{"compound": "Pb5Se3Te2", "space_group": "Immm", "system": "at 1 GPa", "method": "HSE06", "calculated Eg^dir [eV]": 0.732}
{"compound": "VRuAs", "space_group": "F-43m", "method": "HSE06", "calculated Eg^dir [eV]": 1.950}
{"compound": "Rb4SSe", "space_group": "P4/mmm", "system": "-1% biaxial strain in the (001) plane", "method": "HSE06", "calculated Eg^dir [eV]": 2.802, "energy difference ΔE with respect to the unstrained lattice [meV atom⁻¹]": 0.212, "mean in-plane stress σ∥ (positive = tensile) [GPa]": -0.336}
{"compound": "γ-GaSe", "system": "-2% uniaxial strain along [1-100]", "method": "HSE06+D3", "calculated Eg^dir [eV]": 2.113, "energy difference ΔE with respect to the unstrained lattice [meV atom⁻¹]": 2.723, "σ (uniaxial, tension positive) [GPa]": -1.948, "observed": "unstrained GaSe (R3m): band gap 2.0 eV"}
{"compound": "AgAlO2", "space_group": "I-42d", "method": "TASK", "calculated Eg^dir [eV]": 2.182}
{"compound": "LuSbO4", "space_group": "Cmmm", "system": "on the lattice of ScSbO4", "method": "LMBJ", "calculated Eg^dir [eV]": 3.244}
{"compound": "TiSi2C3", "space_group": "P3m1", "system": "at 10 GPa", "method": "PBEsol", "calculated Eg^dir [eV]": 1.220}
{"compound": "CdMgS2", "space_group": "Pmn21", "system": "+2.4% uniaxial strain along [001]", "method": "PBEsol", "calculated Eg^dir [eV]": 1.867}
{"compound": "Se", "space_group": "C2/m", "system": "at 2 GPa", "method": "LC-ωPBE", "calculated Eg^dir [eV]": 4.968, "observed": "Se (P3221) at ambient pressure: smallest direct gap 1.95 eV (at an unstated temperature)"}
{"compound": "TeO2", "space_group": "P212121", "method": "HSE06", "calculated Eg^dir [eV]": 4.269, "observed": "TeO2 (alpha-TeO2 (paratellurite), P41212): smallest direct gap 3.79 eV (powder, diffuse reflectance spectroscopy)"}
{"compound": "Ga5AsSb4", "space_group": "I-4m2", "method": "r2SCAN+D3(BJ)+SOC", "remark": "doubtful: the gap is so narrow that the bands may be crossed or inverted", "calculated Eg^dir [eV]": 0.129, "observed": "GaAs0.2Sb0.8 (alloy, F-43m): band gap 0.68 eV (polycrystal, 300 K, optical)"}
{"compound": "Pb5S4Se", "space_group": "I4/mmm", "method": "r2SCAN+SOC", "calculated Eg^dir [eV]": 0.145}
{"compound": "wurtzite BeTe", "system": "+1.5% biaxial strain in the (11-20) plane, other dimensions held", "method": "DD-RSH-CAM", "calculated Eg^dir [eV]": 3.618, "observed": "unstrained BeTe (zinc blende, F-43m): smallest direct gap 4.1 eV (300 K, optical reflection)"}
{"compound": "In3AlN3P", "space_group": "Cm", "method": "revTPSS", "calculated Eg^dir [eV]": 0.273}
{"compound": "K2TeSe3", "space_group": "Cc", "system": "on the lattice of K2TeS3", "method": "LDA", "calculated Eg^dir [eV]": 1.793}
{"compound": "cubic antiperovskite Ca3GeO", "space_group": "Pm-3m", "system": "at 2 GPa", "method": "r2SCAN", "calculated Eg^dir [eV]": 0.196, "observed": "Ca3GeO (Imma): optical gap 0.8 eV (from a Tauc plot for a direct gap, at room temperature, by diffuse reflectance, on a pressed powder)"}
{"compound": "MgZnO2", "space_group": "P-6m2", "system": "+3% biaxial strain in the (10-10) plane", "method": "HSE06", "calculated Eg^dir [eV]": 3.413, "observed": "MgZnO2 (alloy, P63mc): band gap 4.5 eV (film)"}
{"compound": "KNa2Sb", "space_group": "Fm-3m", "method": "GW (G0W0 from PBE)", "calculated Eg^dir [eV]": 1.534, "observed": "band gap 1.0 eV (cubic, p-type photocathode)"}
{"compound": "Zn8Se3Te5", "space_group": "P3m1", "method": "HSE06", "calculated Eg^dir [eV]": 1.501, "reciprocal of the direction-averaged inverse hole effective mass [mₑ]": 0.302}
{"compound": "InGa3AlN5", "space_group": "R3m", "system": "-1.6% biaxial strain in the (0001) plane", "method": "HISS", "calculated Eg^dir [eV]": 2.821, "energy difference ΔE with respect to the unstrained lattice [meV atom⁻¹]": 8.702, "mean in-plane stress σ∥ (positive = tensile) [GPa]": -7.616}
{"compound": "CaAsH", "space_group": "P21/m", "system": "on the lattice of SrAsH", "method": "PBEsol", "calculated Eg^dir [eV]": 0.713}
{"compound": "SrSn5Te6", "space_group": "C2/m", "method": "HISS+SOC", "calculated Eg^dir [eV]": 0.606}
{"compound": "Cu2Ga2Se3S", "space_group": "C2", "system": "at 2 GPa", "method": "r2SCAN", "calculated Eg^dir [eV]": 0.858, "observed": "CuGaS0.5Se1.5 (alloy, I-42d) at ambient pressure: optical gap 1.67 eV (absorption)"}
{"compound": "CsLiCdO2", "space_group": "C2/m", "method": "r2SCAN+D3(BJ)-ATM", "calculated Eg^dir [eV]": 2.115}
{"compound": "PbO2", "space_group": "I4/m", "method": "DSH+SOC", "calculated Eg^dir [eV]": 2.432}
{"compound": "Hg3ZnTe4", "space_group": "Pm", "system": "-3.6% uniaxial strain along [100], other dimensions held", "method": "PBE0-1/3", "calculated Eg^dir [eV]": 1.744}
{"compound": "In3Al4P7", "space_group": "R3m", "system": "on the lattice of In3Al4As7", "method": "mBEEF", "calculated Eg^dir [eV]": 1.681}
{"compound": "Sc2InN3", "space_group": "P-3m1", "system": "-1.2% biaxial strain in the (0001) plane", "method": "r2SCAN", "calculated Eg^dir [eV]": 2.396}
{"compound": "In2O3", "space_group": "P63/mmc", "system": "at 6 GPa", "method": "HSE06", "calculated Eg^dir [eV]": 2.920, "observed": "In2O3 (cubic bixbyite, Ia-3) at ambient pressure: optical gap 3.75 eV"}
{"compound": "RbAlSi", "space_group": "P-6m2", "method": "PBEsol", "calculated Eg^dir [eV]": 0.668}
{"compound": "SrGeP2O8", "space_group": "C2/m", "method": "RS-DDH", "calculated Eg^dir [eV]": 8.429}
{"compound": "CuInSnTe3Se", "space_group": "P1", "method": "HSE06", "calculated Eg^dir [eV]": 1.147}